Task: estimate the LDA result for Pb5SSeTe3 (I4mm) (+1.6% uniaxial strain along [001]).
Answer: E(ε) − E(0) 1.983 meV per atom and uniaxial stress σ (positive in tension) 1.192 GPa

Q: What does PBEsol give for ordered In1.5Al0.5O3 (R3, no. 146) (+1.6% biaxial (0001) strain at constant perpendicular cell length)?
A: The nearest-neighbor distance averaged over all atoms is 2.021 angstrom, the minimum first-shell distance around In is 2.133 angstrom and the distance from In to its farthest first-shell neighbor is 2.303 angstrom.

Q: What does PET-OMat-S (machine-learned potential) give for ordered In0.5Ga0.5P (P3m1, no. 156) (biaxially strained by +0.8% in the (0001) plane)?
A: The wavenumber of the lowest-lying optical phonon at the Brillouin zone centre (negative if imaginary) is 61.65 1/cm.

Task: estimate the PBEsol result for Zr5C2N3 (I4/mmm).
Answer: mass per unit volume 7.109 g/cm^3, nearest-neighbor distance averaged over all atoms 2.277 angstrom, lattice constant a 3.254 angstrom, c-axis lattice parameter 23.04 angstrom and average nearest-neighbor distance at the 6-coordinate Zr site 2.302 angstrom

Q: What does PET-OMat-S (machine-learned potential) give for tetragonal double perovskite Sr2CdWO6 (under 10 GPa)?
A: The volume is 13 A^3/atom.

Experimentally, SrF2 (Fm-3m) has a volume of 15.54 Å³/atom (diffraction).
Task: estimate the PBE+D2 result for fluorite-type strontium fluoride.
Answer: volume 16 A^3/atom

Q: What does PBE give for lithium tantalate (LiTaO3) (Cmcm, no. 63)?
A: The energy relative to the R3c phase is 145.8 meV per atom.

Q: What does PBEsol give for TaW2 (Fmmm, no. 69) (-2.4% uniaxial strain parallel to [001])?
A: The electronic DOS in a window of about ±0.2 eV centered on the Fermi energy is 0.441 states/eV per atom, the mean carrier speed at the Fermi energy is 7.835 10⁵ m/s, the E(ε) − E(0) is 9.022 meV per atom and the uniaxial stress σ (positive in tension) is -7.642 GPa.

Q: What does PBE give for an ultrathin sheet of PbSb2Te4?
A: The ΔHf is -0.2 eV atom⁻¹.

Task: estimate the MS2 result for CoPt2NiSi4 (Pm, no. 6) (under 1.5 GPa).
Answer: electronic DOS in a window of about ±0.2 eV centered on the Fermi energy 0.285 states/eV per atom

Task: estimate the LDA result for ordered CdS0.5Se0.5 (P3m1, no. 156).
Answer: Hill shear modulus 15.00 GPa, isotropic Young's modulus in the Voigt–Reuss–Hill (VRH) scheme 41.93 GPa, elastic constant C11 89.07 GPa, elastic constant C12 60.79 GPa and elastic constant C13 52.63 GPa

Task: estimate the r2SCAN result for Ga4N3P (P-43m) (on the lattice of Al4N3P).
Answer: calculated direct band gap 0.179 eV

Task: estimate the PBEsol result for GeSnO3 (Amm2).
Answer: calculated direct band gap 2.080 eV

Task: estimate the PBEsol result for Ge2SiN4 (I-42d, no. 122) (biaxially strained by +2% in the (001) plane).
Answer: electron effective mass 0.30 m_e

Task: estimate the PBEsol result for trigonal LaSc3B4O12 (-2% uniaxial strain parallel to [1-100]).
Answer: electron effective mass 6.07 m_e

Task: estimate the PBE result for delafossite PdCoO2 (R-3m) (remark: doubtful).
Answer: electronic DOS in a window of about ±0.2 eV centered on the Fermi energy 0.172 states/eV per atom